| formula | space group | system | theory | remark | result | measured |
|---|---|---|---|---|---|---|
| CaH2 | Fm-3m | at 1.5 GPa | GGA-PBEsol | - | lowest optical phonon at the zone centre (negative if imaginary) 727.9 cm⁻¹ | - |
| KLaHf2O6 | Amm2 | - | PW91 | - | calculated band gap 3.58 eV | - |
| PHF2 | P212121 | - | r²SCAN+D3(BJ) | - | volume 12.2 Å³ per atom | - |
| SiSn | P63mc | -0.5% biaxial strain in the (0001) plane | DFT-LDA | - | calculated smallest direct gap 0.208 eV | - |
| PVO4 | Cmmm | - | GGA-PBEsol | not the ground state | volume 8.6 Å³ per atom | PVO4 (Cmcm): volume 10.65 Å³/atom (diffraction) |
| Mg2ZnCdO4 | P-4m2 | - | GGA-PBEsol | doubtful | hole mass (harmonic mean over directions) 0.698 m_e | - |
| MnFe5 | P2/m | -1% biaxial strain in the (010) plane | GGA-PBEsol | - | volume 10.6 Å³ per atom | - |
| Li4PbSe2I2 | P4/mmm | under uniaxial strain of +2.4% in the [100] direction | PET-MAD-S 1.6 (machine-learned potential) | - | energy relative to the unstrained cell 1.385 meV/atom; uniaxial stress, positive in tension 0.680 GPa | - |
| calcium orthostannate (Ca2SnO4) | Pbam | under uniaxial strain of -0.5% in the [001] direction | r²SCAN | - | volume 13.0 Å³ per atom | unstrained Ca2SnO4 (Pbam): volume 13.02 Å³/atom (diffraction) |
| sphalerite-type cadmium telluride | - | -2% equibiaxial strain in (001) | SevenNet-0 (machine-learned potential) | without LO-TO splitting | highest zone-center phonon frequency 132 cm⁻¹ | unstrained CdTe (F-43m): highest zone-centre phonon 141 cm⁻¹ (Raman scattering) |
| RuMn3O8 | Pm | under uniaxial strain of -0.8% in the [100] direction | GGA-PBE | not the ground state; doubtful | volume 10.7 Å³ per atom | - |
| Cr2As | P4/nmm | -1% biaxial strain in the (001) plane | DFT-LDA | - | lattice constant a 3.424 Å; lattice constant c 6.230 Å; density 8.136 g/cm³; mean distance to the nearest neighbour 2.400 Å; shortest distance from Cr to its first shell of neighbours 2.389 Å; longest distance from Cr to its first shell of neighbours 2.666 Å | unstrained Cr2As (P4/nmm): density 7.04 g/cm³; unstrained Cr2As (tetragonal, P4/nmm): a = 3.61, c = 6.33 Å |
| ZnGeI4 | - | sheet | GGA-PBEsol | - | lowest optical phonon at the zone centre (negative if imaginary) 39.43 cm⁻¹ | - |
| CuAu-type InGaP2 | - | +3% equibiaxial strain in (001) | GGA-PBE | without LO-TO splitting | highest zone-center phonon frequency 308 cm⁻¹ | unstrained InGaP2 (alloy, F-43m): highest zone-centre phonon 372 cm⁻¹ (infrared transmission) |
| 4H-germanium | - | shear strain of +5.4% between the [1-100] and [11-20] directions | Tersoff (force field) | - | energy relative to the unstrained cell 11.91 meV/atom; shear stress 3.083 GPa | - |
| Pb3SeTe2 | P3m1 | - | r²SCAN | - | volume 43.1 Å³ per atom | - |
| Sn5O6 | P2_1/c | ε = +2% along [001], all other strain components zero | PBE+D3(BJ) | - | energy relative to the unstrained cell 1.780 meV/atom; uniaxial stress, positive in tension 1.934 GPa | - |
| Sc3AlN4 | Cmmm | - | GGA-PBEsol | - | lowest optical phonon at the zone centre (negative if imaginary) 175.9 cm⁻¹ | - |
| TiSeTe | P-6m2 | - | DFT-LDA | - | volume 22.6 Å³ per atom | - |
| CaTiO2S | P4/mmm | - | GGA-PBE | doubtful | hole mass (harmonic mean over directions) 1.458 m_e | - |
| InSc2BN4 | Cm | - | r²SCAN | - | hole mass (harmonic mean over directions) 1.184 m_e | - |
| HfTi3O8 | P2/m | -1% equibiaxial strain in (100) | GFN1-xTB (tight binding) | - | calculated smallest direct gap 1.477 eV | - |
| SiGe5N8 | Pm | - | GGA-PBEsol | - | calculated smallest direct gap 2.238 eV | - |
| YCdInO4 | R3m | - | GGA-PBEsol | - | calculated band gap 1.01 eV | - |
| TaWMoN3 | R3 | - | SevenNet-0 (machine-learned potential) | - | shear modulus (Hill average) 93.66 GPa; Young's modulus (Hill average) 255.8 GPa; elastic constant C11 452.1 GPa; elastic constant C12 250.4 GPa; elastic constant C13 215.6 GPa; elastic constant C33 599.9 GPa | - |
| Sr4ZrTi3O12 | Pmmm | at p = 2 GPa | HSE03 | - | calculated smallest direct gap 3.301 eV | - |
| BaSrZr2O6 | Amm2 | - | MACE-MPA-0+D3(BJ) (machine-learned potential) | - | volume 14.9 Å³ per atom | - |
| KLaRu2O6 | Amm2 | +3% equibiaxial strain in (001) | MACE-MPA-0+D3(BJ) (machine-learned potential) | without LO-TO splitting | highest zone-center phonon frequency 533 cm⁻¹ | - |
| Mg3CdF8 | C2/m | - | GGA-PBE | - | volume 12.4 Å³ per atom | - |
| In3GaSbBi3 | Pmm2 | +0.5% uniaxial strain along [100] | GGA-PBEsol | doubtful | density of states within about 0.2 eV of the Fermi level 0.308 states/eV per atom | - |
| lead iodide (PbI2) | P4_2/mnm | - | GGA-PBEsol | - | density 5.674 g/cm³; mean distance to the nearest neighbour 3.193 Å; lattice constant a 7.550 Å; lattice constant c 4.734 Å; mean distance from the I site to its 3 nearest neighbours 3.194 Å | PbI2 (hexagonal (brucite type), P-3m1): density 6.16 g/cm³ |
| hcp rhenium | P6_3/mmc | - | PBE+rVV10L | - | resistivity times mean free path, ρλ (along c) 4.567 10⁻¹⁶ Ω m² | - |